formula & space group & case & functional & remark & result & expt. \\
\hline
BaCaZr₂O₆ & Amm2 & - & PBE & - & V/N 15 Å^3/atom & - \\
Sb₃N₅ & Imm2 & - & r²SCAN & doubtful: so small a gap may close between the k-points & calculated bandgap 0.0 eV & - \\
YAl₅N₆ & P3̄m1 & under 12 GPa pressure & PET-MAD-S 1.6 (machine-learned potential) & - & V/N 9 Å^3/atom & - \\
SnSrTi₂O₆ & Amm2 & - & PBEsol & doubtful & harmonic average of the effective mass of holes over crystal directions 1.490 m_e & - \\
LaYIn₂O₆ & P3m1 & - & r²SCAN & - & calculated lowest direct bandgap 2.068 eV & - \\
In₂AlAs₂Sb & I4̄m2 & - & PBE & - & B0 49 GPa & - \\
Y₄FePb₁₂ & Im3̄m & - & PBE & - & maximum site-projected spin moment 2.380 Bohr magnetons & - \\
InAgSi₂O₆ & I4̄2m & under 12 GPa pressure & r²SCAN & - & V/N 9 Å^3/atom & - \\
GeSi₃O₈ & P2/m & (010)-plane biaxial strain: -2% & PBEsol & - & harmonic average of the effective mass of holes over crystal directions 1.169 m_e; strain energy Es 10.62 meV per atom; mean in-plane stress σ∥ (positive = tensile) -10.80 GPa & - \\
Na3Cl2I & P-3m1 & - & PBE & - & εs 7 & - \\
CdHgSe₂ & P4̄m2 & - & PET-OMAD-S (machine-learned potential) & without LO-TO splitting & top zone-centre optical mode 180 cm^-1 & - \\
Ag₂GaAlO₄ & Pc & - & PBEsol & - & calculated bandgap 0.5 eV & - \\
PdSc₂SnO₆ & P6̄m2 & - & PBEsol & - & V/N 12 Å^3/atom & - \\
NiAsSe & P2₁3 & under 4 GPa pressure & rSCAN & - & density of electronic states g(E) within roughly 0.4 eV on either side of the Fermi level 0.459 states/eV per atom & - \\
δ-TiH₂ & - & - & r²SCAN & - & density of electronic states g(E) within roughly 0.2 eV on either side of the Fermi level 0.556 states/eV per atom; average band velocity magnitude at EF 1.972 10⁵ m/s & - \\
In4P2AsSb & I-42m & - & PET-OMat-S (machine-learned potential) & - & B0 48 GPa & - \\
CoNi₇SiGe₇ & Cm & - & PBEsol & - & shortest Ni–X distance (X in the first shell) 2.261 Å; longest center-to-vertex distance in the Ni coordination polyhedron 2.816 Å & - \\
GaAlN₂ & P3m1 & - & GLLB-SC & - & calculated bandgap 4.1 eV & - \\
Ti₂V₂Si₃Ge & Pmm2 & -1.5% strain applied along the [001] axis & PBEsol & - & lattice parameter a 3.492 Å; lattice parameter b 4.291 Å; unit-cell edge length c 7.300 Å; density ρ 5.382 g/cc; average nearest-neighbor distance 2.489 Å; shortest Ti–X distance (X in the first shell) 2.521 Å & - \\
Sr₃Co₂O₅Br₂ & I4/mmm & - & r²SCAN & - & calculated bandgap 0.0 eV & - \\
PtO & P4₂/mmc & in the unit cell of PdO & PBEsol & doubtful: two programs disagree under PBEsol; without LO-TO splitting & top zone-centre optical mode 627 cm^-1 & unstrained PtO (P42/mmc): highest zone-centre phonon = 657 cm⁻¹ (B1g, highest of Raman-active modes only, Raman scattering) \\
SnSi₄Ge₅ & Cm & +3% strain applied along the [001] axis & GFN1-xTB (tight binding) & - & V/N 24 Å^3/atom & - \\
HfTaNb₂N₄ & P2/m & - & PET-OMAD-S (machine-learned potential) & - & B0 305 GPa & - \\
Mn₃Co₃Ge₂ & Amm2 & - & PBE & - & density of electronic states g(E) within roughly 0.2 eV on either side of the Fermi level 1.122 states/eV per atom; spin polarization ratio near the Fermi energy -15.19 %; maximum site-projected spin moment 1.957 Bohr magnetons & - \\
Al3InGaN5 & R3m & - & PBE & - & conduction-band effective mass 0.36 m_e & - \\
Li₂BiNbO₆ & R3 & - & RPBE & - & calculated bandgap 1.4 eV & - \\
LiH₂N & I4̄ & - & PBE+D3(BJ) & - & lowest zone-center optical phonon frequency (negative if imaginary) 125.7 cm^-1; one-third of the trace of the high-frequency dielectric tensor 2.788; static refractive index n(0) averaged over directions 1.670; Δn (ne − no) 0.016 & - \\
HfZr₂TiO₈ & I4̄ & (001)-plane biaxial strain: +1% & r²SCAN & - & calculated lowest direct bandgap 3.893 eV & - \\
KLaAu₄O₈ & I4̄ & (001)-plane biaxial strain: +1% & PBEsol & - & calculated bandgap 1.6 eV & - \\
MgZn₃O₄ & I4̄2m & (001)-plane biaxial strain: +1.5% & HSE06@PBE & - & calculated lowest direct bandgap 2.908 eV & Mg0.25Zn0.75O (alloy, wurtzite, P63mc): band gap = 3.8 eV (film, 300 K, optical absorption) \\
SrCaHf₂O₆ & P4/mmm & under 6 GPa pressure & LDA & - & lattice parameter a 5.669 Å; unit-cell edge length c 4.008 Å; density ρ 7.487 g/cc; average nearest-neighbor distance 2.169 Å; shortest Ca–X distance (X in the first shell) 2.825 Å; longest center-to-vertex distance in the Ca coordination polyhedron 2.834 Å & - \\
MgGeSb2 & Pna21 & +1% biaxial strain in the (001) plane & PET-OMat-S+D3(BJ) (machine-learned potential) & - & V/N 32 Å^3/atom & - \\